DFT results

| Crystal | Symmetry | System | Theory | Remark | Result | observed |
|---|---|---|---|---|---|---|
| YLuAl2O6 | P21/c | - | r2SCAN meta-GGA | - | volume 12.1 Å³ per atom | - |
| rhombohedral hafnium titanium nitride (HfTi4N5) | R-3m | - | GFN1-xTB (tight binding) | without LO-TO splitting | highest zone-center phonon frequency 473 cm⁻¹ | - |
| alpha-LiH2N | I-4 | at a pressure of 6 GPa | DFT (PBEsol) | - | lowest optical phonon at the zone centre (negative if imaginary) 136.3 cm⁻¹; mean electronic relative permittivity 3.019; long-wavelength refractive index (mean over directions) 1.738 | - |
| hcp La | P63/mmc | +0.8% biaxial strain in the (0001) plane | r2SCAN meta-GGA | - | computed band gap 0.00 eV | unstrained La (Fm-3m): band gap 0 eV (a metal, no gap) |